First-principles data

Task: estimate the PET-OMat-S (machine-learned potential) result for SrCaNI (space group P-3m1) (P3m1 order with 50% unlike pairs).
Answer: energy of formation -1.20 eV/atom

Task: estimate the HSE06 result for AlSnIr₂Fe₂Ti₂ (space group P-4m2, No. 115) (-3% uniaxial strain along [110], other dimensions held).
Answer: net moment 0.13 μB/atom

Q: What does PBEsol give for Mo4Ag (space group I4/m)?
A: The bulk modulus is 235 GPa.

Task: estimate the PBEsol result for the tantalum selenide TaSe₂ (space group P4₂/mnm, No. 136).
Answer: volume 22.6 Å³/atom
Experiment gives TaSe2 (P63/mmc) a volume of 21.67 Å³/atom (diffraction).

Q: What does r2SCAN+rVV10 give for MoNb₃Se₂Te₆ (space group P3m1, No. 156) (-1% uniaxial strain along [1-100])?
A: The density of states within about 0.4 eV of the Fermi level is 0.645 states/eV per atom, the energy relative to the unstrained cell is 0.878 meV/atom and the uniaxial stress, positive in tension is -1.004 GPa.

Q: What does HSEsol give for the strontium rhodium zinc nitride Sr₂RhZnN (space group P4/mmm, No. 123)?
A: The density of states within about 0.2 eV of the Fermi level is 0.252 states/eV per atom.

Task: estimate the HSE06+D3 result for Ga2IBr (space group C2/m) (-2.4% biaxial strain in the (001) plane).
Answer: lattice constant a 8.711 Å, lattice constant b 4.511 Å, lattice constant c 14.74 Å, density 4.086 g/cm³, mean distance to the nearest neighbour 2.533 Å and shortest distance from Br to its first shell of neighbours 2.550 Å

Task: estimate the PBEsol+DMFT result for intermetallic VAl₂ (space group I4/mmm, No. 139) (remark: not the ground state).
Answer: calculated band gap 0.00 eV

Task: estimate the WC result for the yttrium lead silicide Y₂PbSi (space group Amm2, No. 38) (on the lattice of Y2SiGe).
Answer: density of states within about 0.2 eV of the Fermi level 0.451 states/eV per atom and mean Fermi velocity 4.874 10⁵ m/s

Q: What does r2SCAN give for In₂SmO₄Cl (space group P4/mmm, No. 123)?
A: The energy of formation is -1.99 eV/atom.

Task: estimate the PBEsol result for Sn₆Ge₅Si (space group P3m1, No. 156) (-0.8% biaxial strain in the (0001) plane) (remark: doubtful).
Answer: energy relative to the unstrained cell 1.197 meV/atom

Q: What does v2-sregTM give for intermetallic Ca₂Pt₂GaSn₃ (space group Cm, No. 8) (at 1.5 GPa)?
A: The density of states within about 0.2 eV of the Fermi level is 0.305 states/eV per atom.

Q: What does r2SCAN give for La2Sn2O7 (space group Fd-3m)?
A: The volume is 14.0 Å³/atom.

Q: What does PBEsol+SOC give for RhCo3 (space group P-6m2) (on the lattice of FeCo3)?
A: The net moment is 1.28 μB/atom.

Task: estimate the HSE06 result for intermetallic In₂Ag₂Sn₃ (space group I4/mmm, No. 139).
Answer: calculated band gap 0.00 eV

Q: What does PBEsol give for Au₂ScLuBa₂Te₆ (space group C2/m, No. 12) (remark: doubtful: the gap is so narrow that the bands may be inverted)?
A: The mean electron mass is 0.49 m_e.